Simulation summary

## tetragonal WSi2 in I4/mmm
PBEsol results
remark: without LO-TO splitting
ω_max(Γ): 446 cm⁻¹
lab value: WSi2 (I4/mmm): highest zone-centre phonon = 450 cm⁻¹ (film, Raman scattering)

## orthorhombic ordered Si0.5Ge0.5 in Ama2, -1.6% [100] uniaxial strain
PBEsol results
remark: without LO-TO splitting
ω_max(Γ): 477 cm⁻¹
lab value: Si0.5Ge0.5 (diamond-type random alloy, Fd-3m): highest zone-centre phonon = 490 cm⁻¹ (film, 300 K, Raman scattering)

## pyrite-type ruthenium disulfide in Pa-3, external pressure of 9 GPa
r2SCAN results
remark: without LO-TO splitting
ω_max(Γ): 460 cm⁻¹

## hexagonal Al6N5P in P-6m2
PET-OMat-S+D3(BJ) (machine-learned potential) results
remark: without LO-TO splitting
ω_max(Γ): 1008 cm⁻¹